Cs2LiCl3 (Cmcm) by PET-OMAD-S (machine-learned potential) => cell volume per atom 30.3 Å3/atom
ordered W0.5Mo0.5Te2 (C2/m) by rev-vdW-DF2 => cell volume per atom 25.4 Å3/atom
ordered In0.5Al1.5O3 (R3) by LDA => cell volume per atom 9.3 Å3/atom
NaCoO2 (Pmmn) by PBEsol => cell volume per atom 9.5 Å3/atom
Hf2ZrS6 (C2/m) by PET-OMat-S+D3(BJ) (machine-learned potential) => cell volume per atom 21.6 Å3/atom
cerium monosilicide (Pnma) by PBE => cell volume per atom 23.3 Å3/atom [expt.: volume = 24.42 Å³/atom (diffraction)]
gallium(III) arsenide by LDA => cell volume per atom 22.2 Å3/atom [expt.: volume = 22.59 Å³/atom (diffraction)]
WCrSi4 (C2/m) by MACE-MPA-0 (machine-learned potential) => cell volume per atom 12.9 Å3/atom
CoPtPdNi (P4mm) by PBEsol => cell volume per atom 12.8 Å3/atom
CuAgCr2Ti2S8 (Imm2) by MACE-MPA-0 (machine-learned potential) => cell volume per atom 18.7 Å3/atom
ordered Cd0.25Hg0.75S (P-43m) by MACE-MPA-0 (machine-learned potential) => cell volume per atom 26.9 Å3/atom
KI (Fm-3m) by PBE+SOC => cell volume per atom 45.9 Å3/atom [expt.: volume = 44.09 Å³/atom (diffraction)]
Zn4Se3S (P-43m) by PBE => cell volume per atom 22.9 Å3/atom
Ge9SnSi2 (Cm) by PET-OMAD-S (machine-learned potential) => cell volume per atom 23.1 Å3/atom
wurtzite aluminum arsenide (P6_3mc) by PET-OMat-S (machine-learned potential) => cell volume per atom 23.6 Å3/atom [expt.: AlAs (F-43m): volume = 22.67 Å³/atom (diffraction)]
In2TeSe (R3m) by PET-OMAD-S+D3(BJ) (machine-learned potential) => cell volume per atom 29.9 Å3/atom